Simulation summary

| compound | symmetry | system | functional | remark | result | experiment |
|---|---|---|---|---|---|---|
| cubic intermetallic CoNi7 | Fm-3m | (001) biaxial strain, ε = -1% | PBEsol+DMFT | - | calculated energy gap 0.00 eV | - |
| TaMoC2 | P-6m2 | - | WC | - | electronic DOS in a window of about ±0.2 eV centered on the Fermi energy 0.515 states/eV per atom; mean carrier speed at the Fermi energy 3.604 10⁵ m/s | - |
| rhombohedral intermetallic Sc4NiPd2Zn | R-3m | - | mBEEF | - | electronic DOS in a window of about ±0.2 eV centered on the Fermi energy 0.684 states/eV per atom | - |
| trigonal IO6ScSi | P312 | - | MS-B86bl | - | electron band mass 0.76 mₑ | - |
| defect chalcopyrite Ga2HgSe4 | - | +2% [001] uniaxial strain | DFT-r2SCAN | - | hole effective mass (harmonic mean over directions) 0.294 mₑ; total energy per atom referenced to zero strain 0.970 meV/atom; uniaxial stress σ (positive in tension) 0.633 GPa | - |
| Al2TeSe | P63mc | - | evGW0@r2SCAN | - | calculated energy gap 2.12 eV | - |
| Mg2Ni | Fm-3m | - | DFT-r2SCAN | - | atomic volume 18.8 Å^3/atom | Mg2Ni (P6222): volume 17.17 Å³/atom (diffraction) |
| tetragonal ordered Ba2Zn0.5Cd0.5 | P4/nmm | - | DFT-PBEsol | - | electronic DOS in a window of about ±0.4 eV centered on the Fermi energy 1.002 states/eV per atom | - |
| monoclinic C10H4Br2N4S4 | P2_1/c | under an applied pressure of 1 GPa | HSE06+D3(BJ) | - | electron band mass 1.47 mₑ | - |
| monoclinic palladium iron telluride (PdFe2Te4) | C2/m | ↑↑↓↓ | DFT-r2SCAN | doubtful | ΔE vs. the FM-start solution -41.41 meV per Fe atom | - |
| cubic intermetallic Cu7Ag | Fm-3m | - | BEEF-vdW | - | bulk modulus B 112 GPa | - |
| orthorhombic Ag2S2SnTe | Cmc2_1 | +1.5% [100] uniaxial strain | MACE-MPA-0 (machine-learned potential) | - | total energy per atom referenced to zero strain 0.667 meV/atom; uniaxial stress σ (positive in tension) 0.526 GPa | - |
| trigonal CdHgSSe | P3m1 | (0001) biaxial strain, ε = -1.6% | DFT-r2SCAN | - | cell length a 4.201 Å; c 7.079 Å; density ρ 6.508 g/cm3; ⟨dNN⟩ 2.577 Å; minimum first-shell distance around S 2.552 Å; maximum distance from S to its first-shell neighbors 2.556 Å | - |
| rhombohedral Sb3Se4 | R-3m | - | r2SCAN+rVV10 | - | electronic DOS in a window of about ±0.2 eV centered on the Fermi energy 0.405 states/eV per atom | - |
| orthorhombic intermetallic Hf11Ru | Immm | (010) biaxial strain, ε = -1.2% | MACE-MPA-0 (machine-learned potential) | - | atomic volume 21.3 Å^3/atom | - |
| tetragonal intermetallic Zr4PdNi | I422 | - | DFT-r2SCAN | - | elastic stiffness constant C33 176.9 GPa; elastic stiffness constant C44 18.55 GPa; Poisson's ratio from the Hill-averaged bulk and shear moduli 0.457; longitudinal wave velocity of the polycrystalline aggregate 4.311 km/s; polycrystalline shear wave velocity 1.212 km/s; Debye temperature from elastic constants 153.6 K | - |
| rhombohedral magnesium lanthanum zirconium oxide (MgLa2ZrO6) | R-3 | - | r2SCAN+rVV10 | - | calculated energy gap 4.77 eV | - |
| ScCr2Ge2 | I4/mmm | -0.5% biaxial strain in the (001) plane | HSEsol | - | net magnetization 0.00 μB/atom | - |
| tetragonal platinum aluminum gallium arsenide (Pt10AlGaAs2) | I4/mmm | at the lattice parameters of Ni10AlGaAs2 | DFT-r2SCAN | - | ⟨dNN⟩ 2.357 Å; Pt-site bond distance averaged over the first neighbor shell 2.527 Å | - |
| sigma-phase AlTa2 | - | +0.5% [100] uniaxial strain | DFT-r2SCAN | - | electronic DOS in a window of about ±0.4 eV centered on the Fermi energy 0.577 states/eV per atom; total energy per atom referenced to zero strain 0.366 meV/atom; uniaxial stress σ (positive in tension) 1.446 GPa | - |
| triclinic C7H5NO5 | P-1 | - | r2SCAN+rVV10 | - | calculated energy gap 2.66 eV | - |
| tetragonal intermetallic AgCu8 | I4/mmm | - | DFT-r2SCAN | - | atomic volume 12.2 Å^3/atom | - |
| CsRbCdNiF6 | F-43m | spins alternating (111) planes | DFT-r2SCAN | - | atomic volume 15.6 Å^3/atom | - |
| monoclinic tantalum rhenium sulfide (Ta2ReS6) | Cm | - | rVV10 | - | electronic DOS in a window of about ±0.2 eV centered on the Fermi energy 0.400 states/eV per atom; Hill-averaged shear modulus GH 33.26 GPa; polycrystalline Young's modulus (Hill) 83.38 GPa; Poisson's ratio from the Hill-averaged bulk and shear moduli 0.254 | - |